DFT results

Hf2IrMn3 (R-3m), spin-parallel state by PBEsol -> magnetic moment 0.33 μB/atom
HfV2Ta6C6 (Immm), -1.2% biaxial strain in the (010) plane by r²SCAN -> energy relative to the unstrained cell 5.442 meV/atom, mean in-plane stress, positive in tension -5.843 GPa
copper aluminum telluride (R3m) by MACE-MPA-0 (machine-learned potential) -> lowest optical phonon at the zone centre (negative if imaginary) 40.33 cm⁻¹
Ag3Cu2Gd6Zn (I4mm) by SevenNet-l3i5 (machine-learned potential) -> lowest optical phonon at the zone centre (negative if imaginary) 36.33 cm⁻¹
O8Sn3Ti (Immm), +2% equibiaxial strain in (001) by r²SCAN (remark: doubtful: two programs disagree under PBEsol) -> energy relative to the unstrained cell 14.91 meV/atom
Ba2Bi2O5 (Ima2) by r²SCAN -> formation energy -2.03 eV/atom
BiFe5Se4 (Immm) by r²SCAN (remark: not the ground state) -> density of states within about 0.2 eV of the Fermi level 0.635 states/eV per atom, spin polarisation near the Fermi level -55.81 %, largest spin moment on one atom 3.472 μB
Al3As6BGa2 (Cm) by r²SCAN -> calculated band gap 0.82 eV
AuS6ScSr2 (Fm-3m) by LDA -> density of states within about 0.2 eV of the Fermi level 0.598 states/eV per atom
Ce2Zn17 (R-3m) by PBEsol -> density 7.817 g/cm³, mean distance to the nearest neighbour 2.605 Å, lattice constant a 8.875 Å, lattice constant c 13.00 Å, mean distance from the Ce site to its 19 nearest neighbours 3.253 Å [lab value: a = 9.091, c = 13.285 Å (diffraction)]
α-metallic uranium by r²SCAN -> volume 19.6 Å³/atom [lab value: volume = 20.75 Å³/atom (diffraction)]
C8H32B6CrO2 (P21/c), at 3 GPa by r2SCAN+SOC (remark: not the ground state; doubtful: the run may have ended in a false, metastable or unconverged electronic or spin state) -> largest spin moment on one atom 1.978 μB, largest orbital moment on one atom, in size 0.009 μB